DFT results

AgCu$_2$I$_4$ [P-42m, #111] / PBEsol / computed bandgap energy: 0.00 eV
La2PbI2 [R-3m], -0.5% biaxial strain in the (001) plane / HSE06+D3 / computed bandgap energy: 0.60 eV
cubic Mn3Ga [Fm-3m], +1% biaxial strain in the (111) plane / PBEsol / computed bandgap energy: 0.00 eV [expt.: unstrained Mn3Ga (tetragonal DO22, I4/mmm): band gap 0 eV (a metal, no gap)]
Hf$_2$ZrVMn$_2$Si$_4$ [Cm, #8] / HSE06 / computed bandgap energy: 0.00 eV
TiMnIrGe [F-43m, #216] / MS2 / computed bandgap energy: 0.59 eV
Ca$_2$AuO$_2$I [R-3m, #166], biaxially strained by +1.5% in the (10-10) plane / HSE06 / computed bandgap energy: 2.76 eV
Hg$_7$Ag$_2$ [P-31m, #162] / BEEF-vdW (remark: doubtful: it relaxed to a cell whose proportions differ from the given one's by over 8%) / computed bandgap energy: 0.00 eV
Cu$_3$Co$_4$Si [I4/mmm, #139] / PBEsol / computed bandgap energy: 0.00 eV
Y$_4$Ir$_3$Au [P4/mmm, #123], at 6 GPa / r2SCAN-L / computed bandgap energy: 0.00 eV
HgIn$_4$Bi$_4$Te [R3m, #160] / TASK / computed bandgap energy: 0.00 eV
SnW$_3$Se$_5$Te$_3$ [P3m1, #156], at the lattice parameters of VW$_3$Se$_5$Te$_3$ / HSE06 / computed bandgap energy: 0.00 eV
SrMn2Te3 [P-3m1] / mTASK (remark: not the ground state) / computed bandgap energy: 1.17 eV
C$_4$H$_{12}$Si [Pnma, #62], at 2 GPa / HSE06+D3 / computed bandgap energy: 7.66 eV
3R graphite (C), at 2 GPa / LDA / computed bandgap energy: 0.00 eV [expt.: C (phase not stated) at ambient pressure: band gap 5.5 eV (indirect)]
monoclinic Li₂HgSnSSe₃ [Cm, no. 8] / PBEsol / computed bandgap energy: 0.91 eV
FeCo$_2$PtN [P4/mmm, #123], at 12 GPa / LDA / computed bandgap energy: 0.00 eV
NpAlGa [P6/mmm, #191], ordering with P6/mmm symmetry, 20% of pairs unlike / HISS / computed bandgap energy: 0.00 eV
BI$_3$ [P6$_3$/m, #176], at 4 GPa / N12-SX / computed bandgap energy: 3.08 eV
Ca$_3$GeO$_5$ [I4/mcm, #140] / DD-PBE0 / computed bandgap energy: 5.22 eV
PbSnO$_3$ [P4mm, #99] / GW (G0W0@PBE) / computed bandgap energy: 2.44 eV [expt.: PbSnO3 (Fd-3m): band gap 2.8 eV (powder, UV-vis diffuse reflectance)]
IrPt$_2$PdSi$_4$ [Pm, #6], uniaxially strained by -0.8% along [001] / LDA / computed bandgap energy: 0.00 eV
Sc$_4$Pd$_3$ [R-3m, #166] / SOGGA11 / computed bandgap energy: 0.00 eV
MnFe$_2$Pd$_2$Ni$_7$ [Pmm2, #25] / r2SCAN / computed bandgap energy: 0.00 eV
BaCa$_2$NP [P4/mmm, #123] / OFR2 / computed bandgap energy: 0.00 eV